Simulation summary

At the PET-OMAD-S (machine-learned potential) level, AuCaAs (space group P6̄2m) (remark: without LO-TO splitting) shows a highest-frequency Γ mode without LO–TO splitting of 228 1/cm.
According to PET-OMat-S (machine-learned potential), ZnSe (space group Fm-3m) (+3% biaxial strain in the (001) plane) (remark: without LO-TO splitting) has a highest-frequency Γ mode without LO–TO splitting of 100 1/cm. As measured, unstrained ZnSe (zinc blende, F-43m) has a highest zone-centre phonon of 205 cm⁻¹ (powder, 300 K, Raman scattering).
According to GGA-PBEsol, CoRu₃La₂ (space group R3̄m) (remark: without LO-TO splitting) has a highest-frequency Γ mode without LO–TO splitting of 238 1/cm.
At the GGA-PBEsol level, ZnIr₂Y (space group R3m) (with the lattice vectors of YCo₂Zn) (remark: without LO-TO splitting) shows a highest-frequency Γ mode without LO–TO splitting of 272 1/cm.
According to PET-MAD-S 1.6 (machine-learned potential), Ba2CaNbO6 (space group C2/m) (-4.5% uniaxial strain along [100]) (remark: without LO-TO splitting) has a highest-frequency Γ mode without LO–TO splitting of 767 1/cm.
At the r²SCAN level, BiMgAu (space group R3̄m) (remark: without LO-TO splitting) shows a highest-frequency Γ mode without LO–TO splitting of 236 1/cm.
According to GGA-PBEsol, SrHOI (space group P63mc) (at 3 GPa) (remark: without LO-TO splitting) has a highest-frequency Γ mode without LO–TO splitting of 3556 1/cm.
At the GGA-PBEsol level, SnCdK₂S₄ (space group C2) (uniaxial strain ε = +1.6% along [010]) (remark: without LO-TO splitting) shows a highest-frequency Γ mode without LO–TO splitting of 345 1/cm.